When the (001) surface of AuIn2 in P21/m (ending in half a plane of In over Au) is calculated with DFT (r2SCAN), the electron work function is 4.24 eV.
Experiment gives Sr (Fm-3m) a work function of 2.59 eV (experimental value quoted from Michaelson's 1977 compilation). When a (111) slab of face-centered cubic strontium (Sr termination above Sr) is calculated with DFT (r2SCAN), the electron work function is 2.75 eV.
We ran DFT (r2SCAN) on a (110) slab of zirconium monosulfide in P4/nmm (ZrS termination above ZrS) and found that its electron work function is 2.92 eV.
We ran DFT (r2SCAN) on a (010) slab of Ho3Co2Ge3 in Cmcm (2 Ho termination above 2 Ge) and found that its electron work function is 2.95 eV.